Calculated properties

Sr3Mn2Cu2P4 (space group P-3m1)
functional: HSE06
calculated bandgap energy: 0.48 eV

monoclinic TlCePdSe3 (space group P21/m)
functional: r2SCAN+rVV10
R(450 nm): 29 %
R(550 nm): 31 %
R(633 nm): 32 %
R(650 nm): 32 %

orthorhombic Ti4AgBi (space group Cmmm)
functional: r²SCAN
plasma energy ħω_p: 2.66 eV
square root of the mean-square Fermi velocity: 3.03 ×10⁵ m/s
interconnect figure of merit ρλ: 23.6 ×10⁻¹⁶ Ω m²
ωp,min: 1.13 eV
ωp,max: 3.18 eV
product of resistivity and electron mean free path along the most favourable axis: 16.1 ×10⁻¹⁶ Ω m²

rhombohedral Po (space group R-3m)
functional: r2SCAN+rVV10
volume: 36.4 Å3/atom
measured: volume = 36.61 Å³/atom (diffraction)

tetragonal Sc2Mg2Pd (space group I4/mmm)
functional: r²SCAN
Sc 3d PDOS at EF (states/eV/Sc atom): 0.67
Pd 4d PDOS at EF (states/eV/Pd atom): 0.17

orthorhombic HgCd2Te2Se (space group Cmc21)
functional: r2SCAN+rVV10
average QTAIM charge of Hg: 0.32 e
average QTAIM charge of Cd: 0.66 e
average QTAIM charge of Te: -0.50 e
average QTAIM charge of Se: -0.63 e

cubic perovskite CsCdCl3
functional: r2SCAN+rVV10
bulk-to-shear modulus ratio: 2.08
vl: 3.92 km/s
vt: 2.12 km/s
average elastic wave velocity vm: 2.37 km/s
Debye characteristic temperature: 231 K
κL,min: 0.49 W m⁻¹ K⁻¹

Ba3Cu6Ga5 (space group Immm)
functional: r²SCAN
real permittivity ε′ at 633 nm: -6.3
imaginary part of the dielectric function at 633 nm: 13

monoclinic AgB4O6F (space group C2)
functional: GW (G0W0@r2SCAN)
calculated bandgap energy: 6.97 eV

CaMo2O(PO4)2 (space group Pnma)
functional: HSE06
calculated bandgap energy: 2.85 eV

V2Fe3Ru3 (space group R3m)
functional: r²SCAN
logarithmic volume derivative of the magnetic moment: 1.41
bulk modulus under hydrostatic loading: 228 GPa

VCl2·2H2O (space group C2/m)
functional: HSE06
calculated bandgap energy: 4.18 eV

tetragonal Pd2NbIn (space group P4/mmm)
functional: r²SCAN
Pd 4d PDOS at EF (states/eV/Pd atom): 0.32
Nb 4d PDOS at EF (states/eV/Nb atom): 1.29
In 5s PDOS at EF (states/eV/In atom): 0.070
In 5p PDOS at EF (states/eV/In atom): 0.38

orthorhombic BaPF (space group Cmcm)
functional: r²SCAN
Vzz at the Ba nucleus: 1.79 ×10²¹ V/m²
asymmetry parameter of the electric field gradient at Ba: 0.60
size of the Ba NMR quadrupolar coupling CQ: 10.2 MHz
highest-frequency Ba NQR line: 5.40 MHz
Vzz at the P nucleus: 10.5 ×10²¹ V/m²
asymmetry parameter of the electric field gradient at P: 0.21

monoclinic CsNaCeS3 (space group P21/m)
functional: r2SCAN+rVV10
formation energy from the elements: -1.71 eV per atom

rhombohedral CeMg2Ni9 (space group R-3m)
functional: r²SCAN
plasma energy ħω_p: 2.54 eV
square root of the mean-square Fermi velocity: 2.12 ×10⁵ m/s
interconnect figure of merit ρλ: 19.3 ×10⁻¹⁶ Ω m²
ωp,min: 2.11 eV
ωp,max: 2.73 eV
product of resistivity and electron mean free path along the most favourable axis: 17.8 ×10⁻¹⁶ Ω m²

SrAg2GeS4 (space group Pmn21)
functional: r2SCAN+rVV10
volumetric mass density: 4.46 g/cm³
measured: SrAg2GeS4 (tetragonal, I-42m): density = 4.688 g/cm³ (calculated from X-ray cell)

trigonal Li2AmF6 (space group P-31m)
functional: r2SCAN shifted to the HSE06 gap
absorption threshold for vertical transitions at α = 1 μm⁻¹: 3.41 eV
calculated offset of the absorption onset above the band gap: 0.11 eV
absorption threshold for vertical transitions at α = 10 μm⁻¹: 3.44 eV
589 nm absorption coefficient due to k-conserving transitions: 0.00 per μm
theoretical maximum power conversion efficiency of a 0.5 μm thick solar cell from direct absorption: 0.7 %

trigonal NaPtTeO6 (space group P-31c)
functional: r²SCAN
volume: 13.1 Å3/atom

tetragonal Rb7O2Br3 (space group I4/mmm)
functional: r2SCAN+SOC
energy separation of the spin-split valence bands: 0.00 meV
valence-band spin-splitting strength αv: 0.00 eV Å
energy separation of the spin-split conduction bands: 0.00 meV
CB spin-splitting coefficient α: 0.00 eV Å

Cs7NbIn3As5 (space group P-1)
functional: r2SCAN+rVV10
hole mass 4° off [11−1]: 1.6 m0
hole mass 21° off [1−10]: 4.1 m0
hole mass 17° off [011]: 12 m0

orthorhombic La3SnS2 (space group Immm)
functional: r2SCAN+rVV10
remark: metallic, and in good metals electrons carry most of the heat
bulk-to-shear modulus ratio: 1.79
vl: 4.52 km/s
vt: 2.56 km/s
average elastic wave velocity vm: 2.84 km/s
Debye characteristic temperature: 277 K
κL,min: 0.57 W m⁻¹ K⁻¹

Ca3MoO6 (space group P21/c)
functional: r²SCAN
per-atom electron population of the occupied Mo(4d) states: 3.3
centroid of the occupied Mo 4d PDOS (E_VBM = 0): -3.93 eV
per-atom electron population of the occupied O(2p) states: 5.1
centroid of the occupied O 2p PDOS (E_VBM = 0): -1.71 eV

monoclinic ErAcPdSe3 (space group P21/m)
functional: r2SCAN+rVV10 shifted to the HSE06 gap
long-wavelength refractive index: 2.99
ε∞: 8.94
index of refraction at 589 nm: 3.29
long-wavelength Δn: 0.066
birefringence at a wavelength of 589 nm: 0.279
absorption threshold for vertical transitions at α = 1 μm⁻¹: 1.38 eV